First-principles data

La2NiHfO6 in #148 was studied in CHGNet 0.3.0 (machine-learned potential) (remark: not the ground state), where its lowest optical phonon at the zone centre (negative if imaginary) equals -43.27 cm⁻¹. thortveitite (scandium disilicate) (pressurized to 5 GPa) was studied in DFT (PBEsol), where its hole mass (harmonic mean over directions) equals 2.846 m_e. BaAu2Si in #194 was studied in DFT (LDA) (remark: doubtful: the average over energy may be far from the value at the Fermi level itself, and can even change the other way), where its density of states within about 0.2 eV of the Fermi level equals 0.438 states/eV per atom. Within DFT (r2SCAN), VRu7 in #225 is found to have a bulk modulus of 317 GPa. When Fe2AlB2 (Cmmm) is measured, a = 2.917, b = 11.033, c = 2.866 Å (single crystal, 293 K, single-crystal X-ray diffraction, on the paper's own axes). Within DFT (r2SCAN), Fe2AlB2 in Cmmm (+1.2% uniaxial strain along [100]) is found to have a lattice constant a of 2.927 Å, a lattice constant b of 10.90 Å, a lattice constant c of 2.857 Å, a density of 5.838 g/cm³, a mean distance to the nearest neighbour of 2.007 Å and a shortest distance from B to its first shell of neighbours of 1.750 Å. TiFeNi2 in I4/mmm (on the lattice of TiFePt2) was studied in DFT (r2SCAN) (remark: doubtful), where its net moment equals 0.7 μB/atom. Ga6Al2Se5S3 in #156 (pressurized to 3 GPa) was studied in PET-MAD-S 1.6+D3(BJ) (machine-learned potential), where its volume equals 22 Å³/atom. Within PBEsol+DMFT, Mo3MnSn2C2 in #156 (keeping the Mo3MnGa2C2 lattice) is found to have a largest lasting moment of a d shell in the paramagnet of 0.851 μB, a largest instantaneous moment of a d shell of 2.086 μB and a mass enhancement of the quasiparticles of 1.513. BaPbHf2O6 in Pmm2 was studied in TPSS (remark: doubtful: it includes the strain energy of another functional's geometry), where its energy of formation equals -3.0 eV/atom. ZrMo2Se4Te2 in #8 was studied in optB88-vdW, where its density of states within about 0.2 eV of the Fermi level equals 0.506 states/eV per atom. Within DFT (PBEsol), Ti2Co3Zn in R-3m is found to have a density of 7.606 g/cm³, a mean distance to the nearest neighbour of 2.460 Å, a lattice constant a of 4.761 Å and a mean distance from the Zn site to its 6 nearest neighbours of 2.328 Å. copper aluminum ditelluride in #160 was studied in LAK, where its energy of formation equals -0.3 eV/atom.